{"formula": "TiWB2", "sg": "Amm2", "xc": "DFT-r2SCAN", "bulk modulus B0 [GPa]": 295}
{"formula": "La16Al13", "sg": "P-62m", "xc": "DFT-PBEsol", "bulk modulus B0 [GPa]": 50}
{"formula": "La2NCl", "sg": "#166", "xc": "DFT-r2SCAN", "bulk modulus B0 [GPa]": 75}
{"formula": "V3KO7", "sg": "#59", "xc": "r²SCAN+U", "bulk modulus B0 [GPa]": 34}
{"formula": "Mn3V2O8 (manganese orthovanadate)", "sg": "#64", "xc": "r²SCAN+U", "bulk modulus B0 [GPa]": 113, "expt.": "bulk modulus 116 GPa (high-pressure XRD to 12 GPa)"}
{"formula": "SnLuSbO6", "sg": "#149", "xc": "DFT-r2SCAN", "bulk modulus B0 [GPa]": 164}
{"formula": "Ba2AlH7", "sg": "C2/c", "xc": "r²SCAN+rVV10", "bulk modulus B0 [GPa]": 36}
{"formula": "ScNa2KI6", "sg": "#146", "xc": "r²SCAN+rVV10", "bulk modulus B0 [GPa]": 16}
{"formula": "Nb2Ni3Ge", "sg": "P63/mmc", "xc": "DFT-r2SCAN", "bulk modulus B0 [GPa]": 214}
{"formula": "Hg4SiS6", "sg": "#9", "xc": "DFT-r2SCAN", "bulk modulus B0 [GPa]": 40}
{"formula": "AlInMgTe4", "sg": "#82", "xc": "r²SCAN+rVV10", "bulk modulus B0 [GPa]": 30}
{"formula": "Cu7S4", "sg": "Pnma", "xc": "r²SCAN+rVV10", "bulk modulus B0 [GPa]": 94}
{"formula": "Rh2MgSi", "sg": "#225", "xc": "DFT-r2SCAN", "bulk modulus B0 [GPa]": 201}
{"formula": "HfZrO4", "sg": "P21/c", "xc": "DFT-r2SCAN", "bulk modulus B0 [GPa]": 220}
{"formula": "Mn2SiB2", "sg": "#127", "xc": "DFT-r2SCAN", "bulk modulus B0 [GPa]": 168}
{"formula": "Fe12As5", "sg": "#155", "xc": "DFT-r2SCAN", "bulk modulus B0 [GPa]": 122}